Simulation summary

At the HSE06 level, NiCdF6 (nickel cadmium fluoride) in R-3 (under uniaxial strain of -1% in the [0001] direction) shows a V/N of 13.0 Å^3/atom.
According to B3PW91, CaPbTe2 in P4/mmm has a V/N of 34.0 Å^3/atom.
At the PBEsol level, C14 YOs2 (biaxially strained by +1.2% in the (0001) plane) shows a V/N of 17.7 Å^3/atom.
At the SevenNet-l3i5 (machine-learned potential) level, UFeS3 in Cmcm (+0.8% uniaxial strain along [001]) shows a V/N of 16.7 Å^3/atom.
According to HSE06, Ag8Sn3 intermetallic in C2/m has a V/N of 19.4 Å^3/atom.
At the mBEEF level, antiperovskite Ba3SnO (biaxially strained by +3.6% in the (110) plane) shows a V/N of 34.7 Å^3/atom. In the lab, unstrained Ba3SnO (Pm-3m) shows a volume of 32.34 Å³/atom (diffraction).
At the HSE06+D3 level, C10H10Cl2CdN6O2 in P-1 shows a V/N of 10.9 Å^3/atom.
At the PET-MAD-S 1.6 (machine-learned potential) level, orthorhombic BeSiN2 in Pna21 shows a V/N of 8.3 Å^3/atom. In the lab, it shows a volume of 8.36 Å³/atom (diffraction).
According to PET-OMat-S (machine-learned potential), Zr2FeSi2 (zirconium iron silicide) in C2/m (under uniaxial strain of -1% in the [001] direction) has a V/N of 16.0 Å^3/atom.
At the HSE06 level, BaAl4O7 (barium aluminum oxide) in C2/c (under uniaxial strain of +3.6% in the [001] direction) shows a V/N of 14.1 Å^3/atom.
According to PET-OMat-S (machine-learned potential), CeRuCr in Imma (remark: not the ground state) has a V/N of 17.2 Å^3/atom.
According to HSE06, Ti4CrN4 (titanium chromium nitride) in I4/m (biaxially strained by +1.2% in the (001) plane) (remark: doubtful) has a V/N of 10.4 Å^3/atom.
According to r2SCAN+D3(BJ), ordered Zr0.25Ti0.75S2 in P2/m has a V/N of 20.6 Å^3/atom.
At the MACE-MPA-0 (machine-learned potential) level, Mg4S2SeTe in P3m1 shows a V/N of 26.9 Å^3/atom.
At the PBEsol level, SbSO in I4/mmm (at 6 GPa) shows a V/N of 15.9 Å^3/atom.
According to rVV10, C6H5ClN2O2 in Pc (at 1 GPa) has a V/N of 10.0 Å^3/atom. As measured, C6H5ClN2O2 (Pc) at ambient pressure has a volume of 11.31 Å³/atom (293 K, diffraction).
According to r2SCAN+D3(BJ), TaCoSe2 (tantalum cobalt selenide) in P21/c (at 6 GPa) has a V/N of 17.4 Å^3/atom.
At the MACE-MPA-0+D3(BJ) (machine-learned potential) level, Na2MnF4 (sodium manganese fluoride) in Fmmm shows a V/N of 15.0 Å^3/atom.
At the PBEsol level, Y6In2O in Fm-3m shows a V/N of 24.3 Å^3/atom.
According to PBEsol, Li2MnSnSe4 (lithium manganese tin selenide) in I-4 (biaxially strained by +3% in the (110) plane) has a V/N of 25.6 Å^3/atom.
According to MACE-MPA-0 (machine-learned potential), ordered GaSb0.5As0.5 in Ima2 has a V/N of 28.7 Å^3/atom.
According to PBEsol, Ni2CoAl3 intermetallic in Cmmm has a V/N of 11.6 Å^3/atom.
According to r2SCAN+rVV10, C4H6N6Se3 in C2/c has a V/N of 12.3 Å^3/atom.
According to r2SCAN, Cs2TeO2F4 in I4/mmm (at 4 GPa) has a V/N of 18.5 Å^3/atom.